{"formula": "Mo4STe7", "sg": "P3m1", "case": "-3% uniaxial strain along [0001]", "xc": "DFT-LDA", "volume per atom [Å3/atom]": 22.2}
{"formula": "GaLi2O2F", "sg": "P-3m1", "xc": "r2SCAN meta-GGA", "volume per atom [Å3/atom]": 8.6}
{"formula": "Sc3Zr", "sg": "Pm-3m", "xc": "MACE-MPA-0 (machine-learned potential)", "volume per atom [Å3/atom]": 23.8}
{"formula": "BaPtCd", "sg": "Cmcm", "xc": "PET-MAD-S 1.6 (machine-learned potential)", "volume per atom [Å3/atom]": 28.5}
{"formula": "SnBaLiNaO4", "sg": "I-4", "xc": "DFT (PBEsol)", "volume per atom [Å3/atom]": 14.7}
{"formula": "In4PN2Sb", "sg": "Pm", "xc": "SevenNet-0 (machine-learned potential)", "remark": "doubtful: it relaxed to a cell whose proportions differ from the given one's by over 8%", "volume per atom [Å3/atom]": 22.3}
{"formula": "Mg2Cd3Se2Te3", "sg": "Imm2", "case": "at 8 GPa", "xc": "r2SCAN meta-GGA", "volume per atom [Å3/atom]": 27.7}
{"formula": "8H-SiC", "case": "uniaxial strain ε = -1.5% along [1-100]", "xc": "Tersoff (force field)", "volume per atom [Å3/atom]": 10.3, "expt.": "unstrained SiC (8-layer polytype, P63mc): volume 10.34 Å³/atom (diffraction)"}